DFT results

## 19H-SiC, -0.5% biaxial strain in the (10-10) plane
GFN1-xTB (tight binding) results
remark: doubtful
conduction-band effective mass: 0.61 m_0
measured: unstrained SiC (α, wurtzite, P63mc): electron mass 0.6 m_e

## GeS, atomically thin sheet
PBE results
ionization potential: 4.56 eV

## Cu₂ZnSnS₄ in I4̄2m, no. 121, +1.6% biaxial strain in the (001) plane
revPBE results
calculated bandgap: 0.00 eV

## ordered Sr₀.₅Ca₀.₅NbO₃ in Fm3̄m, no. 225
MACE-MPA-0 (machine-learned potential) results
remark: without LO-TO splitting
ω_max(Γ): 728 cm⁻¹

## RbBiO₃ in Pm3̄m, no. 221, -0.8% uniaxial strain along [110]
PET-OMat-S (machine-learned potential) results
energy difference ΔE with respect to the unstrained lattice: 0.440 meV atom⁻¹
uniaxial tensile stress (negative in compression): -1.101 GPa

## NiO, sheet, on the lattice of SnO
PBE results
density of states within about 0.2 eV of the Fermi energy: 0.953 states/eV per atom

## Bi₂FeAlO₆ in R3, no. 146
PBEsol results
remark: not the ground state
volume: 11.7 Å3/atom

## YSc₂In₂N₅ in R3m, no. 160, +1.5% uniaxial strain along [11-20]
PBEsol results
volume: 12.4 Å3/atom

## rock-salt LaAs in Fm-3m
PET-OMAD-S (machine-learned potential) results
volume: 28.9 Å3/atom
measured: volume 28.72 Å³/atom (diffraction)

## Cd3Ga2O6 in R3m
PBEsol results
formation energy from the elements: -1.34 eV atom⁻¹

## orthorhombic BaF₂ in Pnma, no. 62
PBEsol results
remark: doubtful
mh* (harmonic average over directions): 2.348 m_0

## LaPbAlTiO6 in F-43m, +3% uniaxial strain along [001]
PBEsol results
calculated bandgap: 2.40 eV